r2SCAN run on orthorhombic CaU2O6 (Immm) finished: formation energy = -3.56 eV per atom
RPBE run on (112) tetragonal Pd2Au5Zn surface (P4mm) finished: adsorption energy of H by RPBE = -0.25 eV, adsorption energy of S by RPBE = -0.69 eV, adsorption energy of H less that of S by RPBE = 0.44 eV
r2SCAN run on tetragonal Pr2MoC2 (P4_2/mnm) finished: volume = 18.0 Å³ per atom; vs experimental value: volume = 17.44 Å³/atom (diffraction)
HSE06 run on AgCu7In8S16 (I-4) finished: volume = 21.9 Å³ per atom
RPBE run on MnCoAl2 (P4/mmm), (102) surface finished: adsorption energy of whole N2 in RPBE = -0.16 eV
r2SCAN run on orthorhombic HoFe6Ga6 (Immm) (remark: 4f moments left out) finished: largest atomic moment = 2.45 μB, magnetisation = 0.83 T, size of the spin polarisation at Fermi level = 49 %, lead of parallel spins over the best other order = 7 meV per magnetic atom
r2SCAN+rVV10 run on cubic Sn15IrTe16 (Im-3m) finished: computed band gap = 0.00 eV
HSE06 run on tetragonal calcium chromate(VI) (CaCrO4) (I4_1/amd) finished: electronic permittivity = 3.20, lowest optical vibration at Γ = 76 cm⁻¹, highest vibration at Γ, with the longitudinal shift = 1054 cm⁻¹
r2SCAN run on NiAs-type scandium monotelluride finished: density = 5.57 g/cm³, cohesive energy = 4.48 eV/atom, states at Fermi level = 0.686 per eV per atom; vs experimental value: density = 5.65 g/cm³ (hexagonal, 298 K)
r2SCAN run on monoclinic Pd8CuAu2 (C2/m) (remark: the magnetic order is undecided) finished: largest atomic moment = 0.27 μB, magnetisation = 0.13 T, size of the spin polarisation at Fermi level = 39 %, lead of parallel spins over the best other order = 3 meV per magnetic atom
r2SCAN+U run on Ba7FeTi20O36 (Cm) finished: density = 5.31 g/cm³, energy above competing phases = 110 meV/atom
HSE06 run on monoclinic ordered CuInTe0.5S1.5 (C2) finished: computed band gap = 1.07 eV
r2SCAN+rVV10 run on orthorhombic Ti3InO (Cmcm) finished: elongation of the equilibrium shape = 1, flatness of the equilibrium shape = 1.028, share of the equilibrium shape on its main form of face = 26 %, mean surface energy of the equilibrium shape = 1.96 J/m², formation energy of a 5 nm particle = -1.081 eV per atom, sphericity of the equilibrium shape = 0.95
r2SCAN+U run on Cr5N6 (P63/mcm) finished: formation energy = -0.24 eV per atom
the study of adsorption in the RPA (on RPBE's orbitals and r2SCAN's structures) run on (110) monoclinic Rb2Zn3O4 surface (C2/c), sites: 1 finished: adsorption energy of H in the RPA = 0.43 eV
r2SCAN+rVV10 run on BaLa3Se4 (P63/mmc) finished: shear modulus = 32 GPa, Young's modulus = 82 GPa
r2SCAN+rVV10 run on monoclinic ordered Bi2Te1.5Se1.5 (Cm) finished: shear modulus = 19 GPa, Young's modulus = 47 GPa
r2SCAN run on monoclinic strontium metaniobate finished: density = 5.14 g/cm³, energy above competing phases = -32 meV/atom, cohesive energy = 6.65 eV/atom; vs experimental value: density = 5.11 g/cm³ (monoclinic, 298 K)
DD-r2SCANH with spin-orbit coupling run on Sr2Hf7O16 (R-3) finished: excess of the least direct gap over the band gap by DD-r2SCANH = 0.23 eV
r2SCAN+U+rVV10 run on Cu7V6O19 (P-1), (-111) surface (remark: may be polar) finished: surface energy = 1.03 J/m²
r2SCAN run on trigonal K2In4O7 (P-31m) finished: formation energy = -1.77 eV per atom
r2SCAN run on hexagonal beryllium (Be) (P6_3/mmc), without spin polarization finished: volume = 7.9 Å³ per atom; vs experimental value: Be (P63/mmc): volume = 8.11 Å³/atom (diffraction)
G0W0 with spin-orbit coupling run on tetragonal Al2SiTe (I-42d) finished: computed band gap = 1.66 eV
r2SCAN+rVV10 run on monoclinic Sr3Al2P4 (C2/c) finished: density = 3.30 g/cm³, energy above competing phases = -50 meV/atom, cohesive energy = 4.26 eV/atom
r2SCAN+rVV10, without spin-orbit coupling, at 300 K run on tetragonal AgAl3As2Te2 (P-4m2) finished: density-of-states mass of the electrons = 0.71 mₑ, density-of-states mass of the holes = 4.14 mₑ
r2SCAN run on orthorhombic LaNi (Cmcm) finished: volume = 22.7 Å³ per atom
r2SCAN run on tetragonal Sc8Co8Ga39 (I4/mmm), without spin polarization finished: formation energy = -0.43 eV per atom
r2SCAN run on tetragonal Mg2Ag5Sn (P4/mmm), neutral v_Mg, in the magnesium-rich limit finished: formation energy = 1.03 eV
r2SCAN run on orthorhombic La2AgN (Cmcm) finished: bulk modulus = 72 GPa
HSE06 run on monoclinic Sr2GaSbO6 (C2/m) finished: computed least direct gap = 3.31 eV
r2SCAN run on orthorhombic FeCo2B (Pnma), dilute Cu solute finished: heat of solution of Cu = 0.30 eV, heat of solution of Cu at saturation = 0.30 eV, change of volume by one atom of Cu = -0.3 Å³, excess of the heat at saturation over that from the element = 0.00 eV
r2SCANh run on tetragonal In8Al23BP32 (P-42m) finished: computed band gap = 2.43 eV